DFT results

LaCuGe [P-6m2] was studied in PBEsol, where its density of states N(E) averaged over approximately E<sub>F</sub> ± 0.2 eV equals 0.642 states/eV per atom and its mean Fermi velocity ⟨v<sub>F</sub>⟩ equals 2.753 10⁵ m/s.
Within TM, Ta<sub>2</sub>Sn<sub>2</sub>S<sub>7</sub>Se [P3m1] is found to have a density of states N(E) averaged over approximately E<sub>F</sub> ± 0.4 eV of 0.310 states/eV per atom.
Fe<sub>2</sub>Pd<sub>3</sub>Ni<sub>3</sub> [Pmmm] (-1% biaxial strain parallel to (001)) was studied in MACE-MPA-0 (machine-learned potential), where its E<sub>strain</sub> equals 1.866 meV atom⁻¹ and its average in-plane stress (tensile positive) equals -2.346 GPa.
Within rev-vdW-DF2, 1T-TaSe<sub>2</sub> is found to have a density of states N(E) averaged over approximately E<sub>F</sub> ± 0.2 eV of 0.514 states/eV per atom and a mean Fermi velocity ⟨v<sub>F</sub>⟩ of 5.334 10⁵ m/s.
Ni3Sn2Bi [Cmcm] was studied in SCAN, where its density of states N(E) averaged over approximately E<sub>F</sub> ± 0.4 eV equals 0.485 states/eV per atom.
Within LDA, Ti<sub>2</sub>VS<sub>2</sub>Se<sub>4</sub> [P3m1] is found to have a density of states N(E) averaged over approximately E<sub>F</sub> ± 0.2 eV of 0.482 states/eV per atom, a spin polarization near the Fermi level of -24.43 % and a largest on-site spin moment of 0.374 μB.
CO<sub>2</sub> [P4<sub>2</sub>/mnm] (pressurized to 4 GPa) was studied in HSE06+D3, where its average volume per atom equals 11.8 Å^3/atom. In experiments on CO2 (Pa-3) at ambient pressure, the volume is 14.82 Å³/atom (150 K, diffraction).
Within PBEsol, KFeO<sub>6</sub>Cl [P312] (pressurized to 5 GPa) is found to have an average volume per atom of 11.8 Å^3/atom.
Pb<sub>2</sub>HgSnS<sub>4</sub> [R-3m] was studied in LDA, where its formation energy per atom equals -0.46 eV atom⁻¹.
MnNiSeS [Pmm2] (under uniaxial strain of +1% in the [010] direction) was studied in HSE06, where its density of states N(E) averaged over approximately E<sub>F</sub> ± 0.2 eV equals 0.243 states/eV per atom and its mean Fermi velocity ⟨v<sub>F</sub>⟩ equals 6.963 10⁵ m/s.
RTP (RbTiPO<sub>5</sub>) (pressurized to 10 GPa) was studied in r2SCAN, where its average volume per atom equals 12.7 Å^3/atom. In experiments on RbTiPO5 (Pna21) at ambient pressure, the volume is 13.91 Å³/atom (293 K, diffraction).
Within r2SCAN, CrZn<sub>3</sub> [I4/mmm] (alternating spin-up and spin-down (110) planes) is found to have a net spin moment of 0.00 μB/atom.
Within r2SCAN, NaNi2In2 [C2/m] (on the lattice of SrNi2In2) is found to have a K<sub>0</sub> of 36 GPa.
C<sub>12</sub>H<sub>16</sub>NiO<sub>2</sub>S<sub>8</sub> [P-1] (pressurized to 4 GPa) was studied in HSE06+D3(BJ) (remark: without LO-TO splitting), where its top zone-centre optical mode equals 3186 cm⁻¹.
Within WC, PuAsTe [P4/nmm] is found to have a density of states N(E) averaged over approximately E<sub>F</sub> ± 0.2 eV of 2.366 states/eV per atom, a spin polarization near the Fermi level of 90.15 % and a largest on-site spin moment of 4.737 μB.
B<sub>4</sub>P<sub>3</sub>As [I-42m] (under uniaxial strain of -2% in the [001] direction) was studied in GLLB-SC, where its calculated minimum direct energy gap equals 1.453 eV.
PbMn<sub>2</sub>F<sub>6</sub> [P-31m] was studied in MS-PBEl, where its CBM effective mass equals 0.64 m0.
Within LDA, Y<sub>3</sub>Ni<sub>2</sub>MnAl<sub>3</sub> [P-62m] is found to have a net spin moment of 0.30 μB/atom.
Sn6Pb2O [P-3m1] was studied in HLE17, where its density of states N(E) averaged over approximately E<sub>F</sub> ± 0.2 eV equals 0.579 states/eV per atom.
Within r2SCAN, Mn4P3 [C2/m] (on the lattice of Mn4As3) is found to have a density of states N(E) averaged over approximately E<sub>F</sub> ± 0.4 eV of 0.565 states/eV per atom, a spin polarization near the Fermi level of -12.87 % and a largest on-site spin moment of 4.103 μB.
lithium niobite (LiNbO<sub>2</sub>) (under uniaxial strain of -1.5% in the [1-100] direction) was studied in HSE06, where its average volume per atom equals 9.3 Å^3/atom. As measured, unstrained LiNbO2 (P63/mmc) has a volume of 9.66 Å³/atom (diffraction).
In<sub>5</sub>Sn<sub>2</sub> [C2/m] (under uniaxial strain of +0.5% in the [100] direction) was studied in PBEsol, where its calculated bandgap energy equals 0.00 eV.
Within HSE06, Mg<sub>2</sub>Hf<sub>2</sub>SnO<sub>8</sub> [C2/m] is found to have an average volume per atom of 12.6 Å^3/atom.
Within r2SCAN, SrTlO<sub>6</sub>Br [P312] (remark: doubtful: two programs disagree under PBEsol) is found to have a calculated minimum direct energy gap of 1.327 eV.